Si-doped zinc-blende Al₀.₇₅Sc₀.₂₅N (6.25% of cation sites) with 2.08% compensating cation vacancies, zero pressure, one Al₃₂Sc₁₂Si₃N₄₈ SQS by GGA-PBEsol (remark: not checked against measurements) => a-axis length 4.485 angstrom
cubic zinc-blende ZnO with 4.17% of the cations substituted by Cd, zero pressure, one Zn₄₆Cd₂O₄₈ SQS by GGA-PBEsol (remark: not checked against measurements) => a-axis length 4.568 angstrom
wurtzite AlN:Mg,Hf (12.5 cation% Mg, 12.5 cation% Hf, substituted only in every second basal plane), no external stress, supercell composition Al₃₆Mg₆Hf₆N₄₈ by r²SCAN+rVV10 (remark: not checked against measurements) => a-axis length 3.194 angstrom, c-axis length 5.058 angstrom
(Mg, Ti)-codoped w-GaN with Mg on 25% and Ti on 25% of cation sites, zero pressure, one Ga₂₄Mg₁₂Ti₁₂N₄₈ SQS by GGA-PBEsol (remark: not checked against measurements) => a-axis length 3.261 angstrom, c-axis length 5.168 angstrom
Ge [Fd-3m], at a fixed hydrostatic pressure of −2 GPa by GGA-PBEsol => unit cell dimension a 5.737 angstrom
polar orthorhombic (Pca21) ZrO₂ with Ce on 6.25% of the cation sites, (001) film, εxx = εyy = -2%, single SQS cell (Zr₃₀Ce₂O₆₄) by GGA-PBEsol (remark: not checked against measurements) => a-axis length 5.168 angstrom, b lattice parameter 4.976 angstrom, c-axis length 5.172 angstrom
zinc blende AlN with compensating vacancies on 4.17% of the cation sites and compensating vacancies on 4.17% of the N sites, stress-free, Al46N46 cell by DFT-LDA => a-axis length 4.359 angstrom
polar orthorhombic (Pca21) Hf₀.₅Zr₀.₅O₂ with Y on 6.25% of the cation sites and compensating vacancies on 1.56% of the O sites, (001) film, εxx = εyy = +2%, single SQS cell (Hf₁₅Zr₁₅Y₂O₆₃) by r²SCAN (remark: not checked against measurements) => a-axis length 5.384 angstrom, b lattice parameter 5.168 angstrom, c-axis length 5.050 angstrom
ZnO in the wurtzite structure, (0001) growth plane, +3% biaxial strain by r²SCAN (remark: not checked against measurements) => a-axis length 3.333 angstrom, c-axis length 5.036 angstrom
OsSi [Pm-3m] by GGA-PBEsol => unit cell dimension a 2.9343 angstrom; vs expt.: a = 2.963 Å (CsCl type)
(La, Al) co-substituted perovskite SrTiO₃ (1 La on Sr sites and 1 Al on Ti sites per 4 formula units), lowest arrangement found, (001) film clamped to the lattice of SrRuO3, space group P1, pseudocubic axes a ≤ b by r²SCAN+rVV10 (remark: not checked against measurements; for one orientation of the dopants) => unit-cell dimension a 3.910 angstrom, b-axis lattice constant 3.910 angstrom, cell length c 3.842 angstrom, formula unit volume Vfu 58.72 Å^3, average bond angle at the anions bridging octahedra 170.6 °, largest deviation of α, β or γ from 90° 0.1 °
wurtzite-type Al₀.₆₇Sc₀.₃₃N doped with hafnium on 4.17% of the cation sites and carbon on 4.17% of the anion sites, zero pressure, one Al₃₀Sc₁₆Hf₂C₂N₄₆ SQS by r²SCAN+rVV10 (remark: not checked against measurements) => a-axis length 3.303 angstrom, c-axis length 4.950 angstrom
Ruddlesden-Popper-type Ca₂ZrO₄, (001) thin film, -2% biaxial epitaxial strain, Pbca symmetry, a ≤ b along the ideal Ruddlesden-Popper cell axes by DFT-LDA (remark: not checked against measurements) => unit-cell dimension a 3.925 angstrom, b-axis lattice constant 3.925 angstrom, cell length c 11.867 angstrom, formula unit volume Vfu 91.43 Å^3, average bond angle at the anions bridging octahedra 144.4 °
KTaO₃ with the perovskite structure, (001)-oriented film under +1% biaxial strain, Amm2 phase, pseudocubic axes with a ≤ b by r²SCAN+rVV10 (remark: not checked against measurements) => unit-cell dimension a 4.022 angstrom, b-axis lattice constant 4.022 angstrom, cell length c 3.966 angstrom, formula unit volume Vfu 64.15 Å^3, average bond angle at the anions bridging octahedra 176.4 °
HfRuSi [P-62m] by r²SCAN => unit cell dimension a 6.625 angstrom, unit cell dimension c 3.671 angstrom; vs expt.: a = 6.643, c = 3.646 Å
dysprosium-doped AlN, rocksalt phase, doping level 8.33% of cation sites, zero pressure, one Al₄₄Dy₄N₄₈ SQS by GGA-PBEsol (remark: not checked against measurements) => a-axis length 4.143 angstrom